DFT results

[HSE06+D3] C16H10ZnN4O2 (P-1), uniaxially strained by -2.4% along [100]: length of lattice vector a = 3.771 Å, b lattice parameter = 8.516 Å, unit cell dimension c = 10.47 Å, density = 1.800 g/cm3, ⟨d_NN⟩ = 1.195 Å, shortest H–neighbor distance in the first coordination shell = 1.081 Å
[PBEsol] LiNbO2 (P63/mmc), +3% uniaxial strain along [1-100]: electron band mass = 1.12 mₑ
[SevenNet-l3i5 (machine-learned potential)] CaZrO3 (Amm2): softest optical mode frequency at q = 0 (negative if unstable) = -92.49 cm^-1
[rigid-ion Morse (force field)] reidite (ZrSiO4), under biaxial strain of +0.75% in the (110) plane: atomic volume = 10.0 A^3/atom; vs observed: unstrained ZrSiO4 (I41/a): volume 9.81 Å³/atom (diffraction)
[r2SCAN] Zr4IrRh3As4 (P-43m): ΔE_f = -1.14 eV per atom
[SOGGA11] Ni3Ga (I4/mmm), uniaxially strained by -1.5% along [110] (remark: doubtful: the average over energy may be far from the value at the Fermi level itself, and can even change the other way): electronic density of states near the Fermi level (within about 0.2 eV) = 1.556 states/eV per atom
[r2SCAN] TiMo5Ge2 (P-4m2), under 4 GPa: electronic density of states near the Fermi level (within about 0.2 eV) = 0.439 states/eV per atom
[PBEsol] Ba2MgN6C6O6 (R-3): computed minimum direct band gap = 4.177 eV
[Stillinger-Weber (force field)] Cd3Hg2Se5 (Imm2): modulus of rigidity (Hill average) = 25.68 GPa, polycrystalline Young's modulus (Hill) = 66.29 GPa, Voigt-Reuss-Hill Poisson ratio ν_VRH = 0.291, longitudinal acoustic velocity (polycrystalline average) = 3.589 km s⁻¹, S-wave velocity of the polycrystalline material = 1.950 km s⁻¹, Debye temperature Θ_D from the average sound velocity = 213.7 K
[SevenNet-0 (machine-learned potential)] BaCe4Y4 (I4/mmm) (remark: doubtful: it relaxed to a cell whose proportions differ from the given one's by over 8%): ΔE_f = 0.14 eV per atom
[r2SCAN+D3(BJ)] C3H5N9 (P-1), under biaxial strain of +1% in the (001) plane: atomic volume = 9.7 A^3/atom; vs observed: unstrained C3H5N9 (P-1): volume 9.92 Å³/atom (150 K, diffraction)
[HSE06] MnFe3Ga4 (P4/mmm), in the MnFe3Al4 lattice: net magnetic moment μ = 1.39 μ_B/atom